[r2SCAN meta-GGA] orthorhombic VTi2WS8 in Cmm2, no. 35, (001) biaxial strain, ε = +3.6%: longest distance from Ti to its first shell of neighbours = 2.590 Å, strain normal to the (001) plane = -2.203 %
[HSE06@PBE] tetragonal BiNaS2 in I41/amd, no. 141: calculated band gap = 1.09 eV [experimental value: BiNaS2 (alloy, Fm-3m): band gap 1.4 eV (nanostructure, optical absorption)]
[DFT (PBE)] cubic Ir4GaLiO8 in F-43m, no. 216 (remark: doubtful: the gap is so narrow that the bands may be inverted): electron effective mass = 0.30 m_e
[optB88-vdW] tetragonal CuCl in P4/nmm, no. 129 (remark: doubtful: it relaxed to a cell whose proportions differ from the given one's by over 8%): formation energy = -0.51 eV/atom [experimental value: CuCl (F-43m): formation enthalpy -137.5 kJ/mol]
[PET-OMAD-S (machine-learned potential)] tetragonal MoW2O9 in P4/mmm, no. 123 (remark: without LO-TO splitting): highest zone-center phonon = 938 cm-1
[RPBE] NaLiS2 in P63/mmc, -0.8% uniaxial strain along [1-100] (remark: doubtful: the differences between the cells may be largely numerical noise or rounding): electron effective mass = 0.43 m_e
[r2SCAN+D3(BJ)] monoclinic TiZr2SSe5 in Cm, no. 8, pressure: 2 GPa: volume = 22.7 Å³/atom
[r2SCAN+D3(BJ)] monoclinic Mo3WS6Se2 in Cm, no. 8: hole mass (harmonic mean over directions) = 0.766 m_e
[GW (G₀W₀@PBE)] trigonal HfSSe in P3m1, no. 156, +4.5% strain along [0001], no Poisson relaxation: calculated smallest direct gap = 2.462 eV
[PET-MAD-S 1.6 (machine-learned potential)] rhombohedral Sn2Si2CGe3 in R3m, no. 160: shear modulus (Hill average) = 42.05 GPa, Young's modulus (Hill average) = 105.9 GPa, elastic constant C11 = 133.0 GPa, elastic constant C12 = 42.73 GPa, elastic constant C13 = 37.64 GPa, elastic constant C33 = 159.4 GPa
[DFT (PBEsol)] olivine-type Al2MgS4: longest distance from S to its first shell of neighbours = 2.629 Å
[DFT (PBEsol)] tetragonal Al5P2As2Sb in I-4m2, no. 119: calculated smallest direct gap = 1.021 eV
[DFT (PBEsol)] rhombohedral PtSr4O6 in R-3c, no. 167: formation energy = -2.37 eV/atom
[DFT (PBE)] cubic GaMn in P213, no. 198: magnetic moment = 1.37 μB/atom
[PBE+D3(BJ)] monoclinic Zn3Cd4BeTe8 in Pm, no. 6, (100) biaxial strain, ε = -1%: electron effective mass = 0.12 m_e
[GW (G₀W₀@PBEsol)] Ga3PAs2 in P3m1, +1% biaxial strain in the (0001) plane: calculated smallest direct gap = 1.039 eV
[PBEsol+D3] trigonal ZnCdCaS3 in P3m1, no. 156: electron effective mass = 0.19 m_e
[r2SCAN meta-GGA] rock salt InN: volume = 12.7 Å³/atom [experimental value: InN (P63mc): volume 15.39 Å³/atom (diffraction)]
[rev-vdW-DF2] hexagonal Y2MgC2 in P-6m2, no. 187 (remark: doubtful): density of states within about 0.2 eV of the Fermi level = 0.122 states/eV per atom
[DFT (PBE)] cubic Ga4O in P-43m, no. 215 (remark: doubtful: it includes the strain energy of another functional's geometry): formation energy = -0.29 eV/atom
[DFT (PBEsol)] tetragonal TiZnCdSe4 in I-4, no. 82, (001) in-plane biaxial strain of +3%, no out-of-plane cell relaxation: calculated band gap = 0.82 eV
[PBE+D3(BJ)] rhombohedral Bi2Sb2Se3STe2 in R3m, no. 160: density = 6.942 g/cm³, mean distance to the nearest neighbour = 2.853 Å, lattice constant a = 8.286 Å, lattice constant c = 28.62 Å
[PBE+D3(BJ)] monoclinic Ga5InN6 in Cm, no. 8, +3% uniaxial deformation along [100]: calculated band gap = 1.18 eV
[GFN1-xTB (tight binding)] hexagonal VN in P63/mmc, no. 194: energy relative to the rocksalt structure = 112.6 meV/atom
[r2SCAN+D4] zinc blende BeS in F-43m, no. 216: bulk modulus = 100 GPa [experimental value: bulk modulus 105 GPa]
[DFT (PBEsol)] rhombohedral Mo6NdTe8 in R-3, no. 148, in the NdMo6Se8 lattice: density of states within about 0.4 eV of the Fermi level = 0.565 states/eV per atom, spin polarisation near the Fermi level = 52.97 %, largest spin moment on one atom = 2.991 μB
[DFT (PBEsol)] tetragonal Ni6SbTe2 in I4mm, no. 107, (110) biaxial strain, ε = +2%: calculated band gap = 0.00 eV
[PBE+U] NdMn5Cu2O12 in Immm: volume = 10.5 Å³/atom
[rev-vdW-DF2] LiCuB2C2 in Imm2: calculated band gap = 0.00 eV
[SevenNet-l3i5 (machine-learned potential)] tetragonal MgNa4Te2Cl2 in I4/mmm, no. 139, -2.25% strain along [110], no Poisson relaxation: energy relative to the unstrained cell = 1.803 meV/atom, uniaxial stress, positive in tension = -1.001 GPa
[r2SCAN meta-GGA] trigonal Al2VTi3C2 in P3m1, no. 156: volume = 13.3 Å³/atom
[PBE+U] orthorhombic InNiCsF6 in Imma, no. 74: formation energy = -2.77 eV/atom